Simulation summary

Calculations on LiCuNp2O2Se2 [P-4m2, tetragonal] with r2SCAN meta-GGA yield a mean Bader charge (Li) of 0.87 e, a mean Bader charge (Cu) of 0.25 e, a mean Bader charge (Np) of 2.02 e, a mean Bader charge (O) of -1.34 e and a mean Bader charge (Se) of -1.24 e.
Experiment gives TcBr4 (Pbca) a volume of 28.38 Å³/atom (157 K, diffraction). Calculations on TcBr4 [Pbca] with r2SCAN+rVV10 yield a volume of 28.7 Å³ per atom.